Computed values

Calculations on eta-AuSn4 (Ccce) (+1.6% biaxial strain in the (010) plane, other dimensions held) with DFT-r2SCAN yield a wavenumber of the lowest-lying optical phonon at the Brillouin zone centre (negative if imaginary) of 28.83 cm-1.
With r2SCAN-L, we obtain for Sr2Ca2Bi2S (I4/mmm) an average volume per atom of 33.7 Å3/atom.
With DFT-r2SCAN, we obtain for HfTiAl2 (P4/mmm) a formation energy from the elements of -0.42 eV per atom.
Calculations on argutite (GeO2) with r2SCAN+D3(BJ) (remark: without LO-TO splitting) yield a top zone-centre optical mode of 864 cm-1. When it is measured, the highest zone-centre phonon is 873 cm⁻¹ (rutile-type, 300 K, micro-Raman spectroscopy).
Calculations on LiGaSTe (Cc) with DFT-HSE06 yield a formation energy from the elements of -0.93 eV per atom.
With PET-OMAD-S (machine-learned potential), we obtain for B4AsSb3 (I-42m) a formation energy from the elements of 0.29 eV per atom.
With GFN1-xTB (tight binding), we obtain for InGa2BP4 (R3m) (+1% biaxial strain in the (0001) plane) an average volume per atom of 20.9 Å3/atom.
Calculations on In3Al2Bi2 (C2/m) (on the lattice of In3Ga2Bi2) with DFT-PBEsol yield a DOS near EF (about ±0.2 eV) of 0.414 states/eV per atom.
With DFT-r2SCAN, we obtain for Ba2YTaO6 (C2/m) (remark: doubtful) an electron effective mass of 0.66 mₑ.
Calculations on WMoRuCu (Pmm2) with DFT-PBEsol yield a wavenumber of the lowest-lying optical phonon at the Brillouin zone centre (negative if imaginary) of 91.67 cm-1, a λe-ph of 0.707 and an electron mean free path (EMFP) at 300 K of 3.732 nm.
Calculations on Mg2Al2S3Te2 (P-3m1) with HSE06+D3 yield a calculated lowest direct band-gap energy E_dir of 3.721 eV.
With rVV10, we obtain for Al2TeS4 (C2/m) (on the lattice of Ga2TeS4) (remark: without LO-TO splitting) a top zone-centre optical mode of 514 cm-1.
Calculations on AuInGa2 (P4/mmm) with DFT-PBEsol yield an elastic tensor component C33 of 92.50 GPa, an elastic tensor component C44 of 8.42 GPa, a ħω_p (directional average) of 8.826 eV, a bare in-plane plasma frequency ωp,ab of 8.954 eV, a Drude plasma energy ħω_p along the c axis of 8.567 eV and a (ρλ)_avg over directions of 7.920 10⁻¹⁶ Ω m².
With PET-MAD-S 1.6 (machine-learned potential), we obtain for PtCu2Al2 (P3m1) an incompressibility of 128 GPa.
Calculations on CsRbLiRhBr6 (P3m1) (-1.5% biaxial strain in the (11-20) plane) with GLLB-SC yield a calculated lowest direct band-gap energy E_dir of 2.763 eV.
With MGGAC, we obtain for MgAg2SiS4 (P-42m) an electron effective mass of 0.38 mₑ.
With MVS, we obtain for ZnInAsSe (R3m) an electron effective mass of 0.14 mₑ.
With GFN1-xTB (tight binding), we obtain for Ga3PAs2 (P3m1) (+1.5% uniaxial strain along [0001]) a strain energy of 1.681 meV/atom and a tension-positive uniaxial stress of 1.524 GPa.
Calculations on Zr4N2SbS (P-6m2) with DFT-r2SCAN (remark: doubtful: the average over energy may be far from the value at the Fermi level itself, and can even change the other way) yield a DOS near EF (about ±0.2 eV) of 0.338 states/eV per atom.
With DFT-r2SCAN, we obtain for fergusonite LaNbO4 (C2/c) (-1.2% biaxial strain in the (001) plane) a wavenumber of the lowest-lying optical phonon at the Brillouin zone centre (negative if imaginary) of 111.6 cm-1, an ε∞ (isotropic average) of 4.473 and a direction-averaged n(0) of 2.115. Measurements on unstrained LaNbO4 (fergusonite, C2/c) find a refractive index of 2.094 (single crystal, middle principal value).
With DFT (LDA), we obtain for Cr5S4 (I4/m) (on the lattice of V5S4) a net magnetization of 0.47 Bohr magnetons per atom.
Calculations on Au3Zn (P4/mmm) with PET-OMAD-S (machine-learned potential) yield an elastic tensor component C44 of 41.95 GPa, a Poisson's ratio (Hill) of 0.437, a polycrystalline P-wave velocity of 3.229 km/s, a shear sound speed (polycrystalline) of 1.083 km/s and a θD from the mean sound velocity of 145.4 K.
Calculations on Mg2Sc6CO (Fm-3m) with SevenNet-0 (machine-learned potential) yield a formation energy from the elements of -0.92 eV per atom.
With r2SCAN+rVV10, we obtain for B4AsN3 (P-43m) a formation energy referenced to the F-43m phases of BN and BAs of 701.3 meV/atom.
Calculations on Pb2TeCl2 (P-3m1) with DFT-r2SCAN yield a direction-averaged hole mass mh (harmonic mean) of 0.725 mₑ.
With DFT-r2SCAN, we obtain for YNbO4 (P2/c) (-1.2% uniaxial strain along [100]) a strain energy of 1.365 meV/atom and a tension-positive uniaxial stress of -2.963 GPa.
With DFT-HSE06, we obtain for CdP2 (P63/mmc) (remark: without LO-TO splitting) a top zone-centre optical mode of 547 cm-1. Experiment gives CdP2 (P43212) a highest zone-centre phonon of 465.7 cm⁻¹ (single crystal, infrared reflectance).
Calculations on KBaBiWO6 (F-43m) with DFT-r2SCAN yield a formation energy from the elements of -2.31 eV per atom.
Calculations on Ba3SiO (Imma) (at 1.5 GPa) with DFT-r2SCAN yield an average volume per atom of 29.8 Å3/atom.
Calculations on TiPd5Si4 (P4/mmm) with DFT-HSE06 yield an average volume per atom of 14.3 Å3/atom.
With HSE06+D3(BJ), we obtain for uzonite (As4S5) a wavenumber of the lowest-lying optical phonon at the Brillouin zone centre (negative if imaginary) of 34.90 cm-1.
Calculations on SrCa2Ga (P4mm) with DFT (LDA) yield a calculated VBM–CBM gap of 0.00 eV.